Computed values

crystal  space group  case  method  bulk modulus [GPa]  measured
ScHF₄  C2/m  -  r2SCAN  30  -
PtZrGe  Pnma  -  r2SCAN  182  -
Rh₂OsTc₂  R3m  -  r2SCAN  326  -
V₃Ta₂B₄  P-6m2  -  r2SCAN  279  -
CoThB₄  Cmmm  -  r2SCAN  203  -
VKO₃  Pbcm  -  r2SCAN+rVV10  37  bulk modulus = 84.7 GPa (single crystal, isothermal, linear P-V fit, single-crystal XRD)
Li₃K₄As₇Te₇O₄₂  P3  -  r2SCAN+rVV10  55  -
GaPtY  Pnma  -  PBE  113  -
SnNi₂Zr₂  P4/mbm  spin-restricted  r2SCAN  146  -
Be₂PtCo  I4/mmm  -  r2SCAN  223  -
MnP-type RuP  -  -  PBE  202  -
Ru₄NbHoGe₂  I4₁/amd  -  PBE  196  -
GaAsO₃  R-3  -  r2SCAN+rVV10  52  -
davemaoite (CaSiO₃)  Pm-3m  -  PBE  216  bulk modulus = 232 GPa (perovskite, X-ray diffraction compression)
ReBaN₂  P4/mmm  -  r2SCAN  142  -
Be₂₂Mo  Fd-3m  -  r2SCAN  134  -
LuC  Fm-3m  -  r2SCAN  144  -
ZnAg₂Gd₂  P4/mbm  -  r2SCAN  65  -
ZnCu₂Te₃  Imm2  -  r2SCAN+rVV10  60  -
Ba2EuMg3Ag3  Amm2  -  PBE  28  -
Ni₂YB₂  I4/mmm  -  r2SCAN  128  -
VO₂F  P3₂  -  r2SCAN+U  81  -
Be₂Gd  Fd-3m  -  r2SCAN+rVV10  71  -
InNi₂Ce₂  P4/mbm  -  r2SCAN  91  -
Ta5WC4  P63/mmc  -  r2SCAN  301  -
TiEuO₃  Imma  -  r2SCAN  191  TiEuO3 (cubic perovskite, Pm-3m): bulk modulus = 180.9 GPa (powder, 300 K, high-pressure x-ray diffraction)
CrN  P63mc  no spin  PBE  321  CrN (Pnma): bulk modulus = 262 GPa (powder, 295 K, synchrotron XRD in a diamond-anvil cell)
Ni2IrSi  I4/mcm  -  r2SCAN  260  -
WPt3Zn  Imm2  no spin  r2SCAN  251  -
RhGdLaTe₃  Cmcm  -  r2SCAN  59  -
TiPO₃F₃  P-1  -  r2SCAN+rVV10  35  -
PuNi3-type Ni₃Y  -  -  r2SCAN  144  -